First-principles data

Within DFT (r2SCAN), YAl3Te4 [I422] (on the lattice of YIn3Te4) is found to have an electronic DOS in a window of about ±0.2 eV centered on the Fermi energy of 0.680 states/eV per atom.
RhPtCu₆ [P-6m2, No. 187] (+1% (10-10) biaxial strain) was studied in DFT (PBEsol), where its electronic DOS in a window of about ±0.2 eV centered on the Fermi energy equals 0.576 states/eV per atom.
Within DFT (PBE), NbCrGe [P-62m, No. 189] is found to have an electronic DOS in a window of about ±0.2 eV centered on the Fermi energy of 0.563 states/eV per atom.
Within PW91, CoPdSi2 [P21] (+2.4% uniaxial strain along [100]) is found to have an electronic DOS in a window of about ±0.2 eV centered on the Fermi energy of 0.422 states/eV per atom.
Within DFT (LDA), IrCuAl₂ [P4/mmm, No. 123] (-3% (100) biaxial strain) is found to have an electronic DOS in a window of about ±0.2 eV centered on the Fermi energy of 0.342 states/eV per atom.
thorium hexaboride [Pm-3m, No. 221] (-0.8% (001) biaxial strain) was studied in optB86b-vdW, where its electronic DOS in a window of about ±0.2 eV centered on the Fermi energy equals 0.226 states/eV per atom.
SrNbO₃ [Imma, No. 74] was studied in DFT (PBE), where its electronic DOS in a window of about ±0.2 eV centered on the Fermi energy equals 0.272 states/eV per atom.
B1-molybdenum mononitride was studied in DFT (r2SCAN), where its electronic DOS in a window of about ±0.2 eV centered on the Fermi energy equals 0.840 states/eV per atom and its average electron speed at the Fermi level equals 5.991 10⁵ m/s.
Experimentally, Ni (Fm-3m) has an ordered moment of 0.6 μB (for Ni, reduced to saturation at 0 K). hcp nickel [P6₃/mmc, No. 194] was studied in DFT (PBEsol), where its electronic DOS in a window of about ±0.2 eV centered on the Fermi energy equals 1.947 states/eV per atom, its average electron speed at the Fermi level equals 2.212 10⁵ m/s, its spin polarization near EF equals -83.20 % and its largest atomic spin magnetic moment equals 0.639 Bohr magnetons.
AlWCo6 [P-6m2] was studied in DFT (r2SCAN), where its electronic DOS in a window of about ±0.2 eV centered on the Fermi energy equals 0.692 states/eV per atom, its spin polarization near EF equals -47.66 % and its largest atomic spin magnetic moment equals 1.312 Bohr magnetons.
WMo [Cmmm, No. 65] (keeping the NbMo lattice) was studied in DFT (r2SCAN), where its electronic DOS in a window of about ±0.2 eV centered on the Fermi energy equals 0.487 states/eV per atom and its average electron speed at the Fermi level equals 7.737 10⁵ m/s.
Within DFT (LDA), Cu₅NiSn₂ [Pmm2, No. 25] ([001] axis strained uniaxially by +2.4%) is found to have an electronic DOS in a window of about ±0.2 eV centered on the Fermi energy of 0.341 states/eV per atom and an axial stress under uniaxial loading (tensile positive) of 1.835 GPa.
Within optB88-vdW, LaPd₂Sb₂ [P4/nmm, No. 129] is found to have an electronic DOS in a window of about ±0.2 eV centered on the Fermi energy of 0.381 states/eV per atom.
Within DFT (r2SCAN), CrRe [Pm-3m, No. 221] (pressure: 16 GPa) is found to have an electronic DOS in a window of about ±0.2 eV centered on the Fermi energy of 0.959 states/eV per atom and an average electron speed at the Fermi level of 5.361 10⁵ m/s.
Within DFT (PBE), MnFePd₆ [P4/mmm, No. 123] (keeping the MnFeNi₆ lattice) is found to have an electronic DOS in a window of about ±0.2 eV centered on the Fermi energy of 0.694 states/eV per atom, a spin polarization near EF of -5.44 % and a largest atomic spin magnetic moment of 3.427 Bohr magnetons.
Fe₃Co [Cmmm, No. 65] ([001] axis strained uniaxially by -1.5%) was studied in DFT (LDA), where its electronic DOS in a window of about ±0.2 eV centered on the Fermi energy equals 1.391 states/eV per atom, its average electron speed at the Fermi level equals 2.693 10⁵ m/s, its spin polarization near EF equals -8.36 %, its largest atomic spin magnetic moment equals 2.090 Bohr magnetons, its E_strain equals 2.144 meV atom⁻¹ and its axial stress under uniaxial loading (tensile positive) equals -3.858 GPa.
AgNiCuAl [P4mm, No. 99] was studied in DFT (PBE), where its electronic DOS in a window of about ±0.2 eV centered on the Fermi energy equals 0.389 states/eV per atom.
Within DFT (PBE), Hf2Ti3N5 [C2/m] is found to have an electronic DOS in a window of about ±0.2 eV centered on the Fermi energy of 0.400 states/eV per atom.
As measured, unstrained Fe0.5Ni0.5 (alloy, Fm-3m) has an ordered moment of 2.54 μB (single crystal, for Fe, 300 K, disordered, neutron scattering). Within DFT (LDA), NiFe [Pmmn, No. 59] (-1% (001) biaxial strain) is found to have an electronic DOS in a window of about ±0.2 eV centered on the Fermi energy of 0.957 states/eV per atom, an average electron speed at the Fermi level of 2.657 10⁵ m/s, a spin polarization near EF of -34.08 % and a largest atomic spin magnetic moment of 2.456 Bohr magnetons.
Within DFT (r2SCAN), Nb3Au [Pm-3n] (-1% uniaxial strain along [111]) (remark: doubtful: the average over energy may be far from the value at the Fermi level itself, and can even change the other way) is found to have an electronic DOS in a window of about ±0.2 eV centered on the Fermi energy of 1.396 states/eV per atom.
Within DFT (r2SCAN), MoFeP2 [P-3m1] is found to have an electronic DOS in a window of about ±0.2 eV centered on the Fermi energy of 0.588 states/eV per atom and an average electron speed at the Fermi level of 3.140 10⁵ m/s.
Ti₂CN [P4/mmm, No. 123] (+1% (100) biaxial strain) was studied in DFT (PBE), where its electronic DOS in a window of about ±0.2 eV centered on the Fermi energy equals 0.326 states/eV per atom, its average electron speed at the Fermi level equals 5.831 10⁵ m/s, its E_strain equals 3.334 meV atom⁻¹ and its ⟨σ∥⟩ (tension positive) equals 5.549 GPa.
Within revPBE+D3(BJ), MgAgZnSn [F-43m] is found to have an electronic DOS in a window of about ±0.2 eV centered on the Fermi energy of 0.455 states/eV per atom and an average electron speed at the Fermi level of 10.45 10⁵ m/s.
Within BLYP, Y₃Sc₃FeSb₂ [Amm2, No. 38] is found to have an electronic DOS in a window of about ±0.2 eV centered on the Fermi energy of 1.103 states/eV per atom.